Formula & Symmetry & System & Theory & Remark & Result & experiment \\
\hline
wurtzite zinc oxide & P6$_3$mc, #186 & - & r2SCAN & without LO-TO splitting & highest optical phonon frequency at Γ 544 cm⁻¹ & highest zone-centre phonon 552 cm⁻¹ (the silent B1 mode, at 10 K, by inelastic neutron scattering, on a single crystal) \\
barium strontium tantalum oxide (Ba$_3$SrTa$_2$O$_9$) & P-3m1, #164 & (0001)-plane biaxial strain: -2% & PBEsol & - & V/N 15 A^3/atom & unstrained Ba3SrTa2O9 (P63/mmc): volume 16.34 Å³/atom (diffraction) \\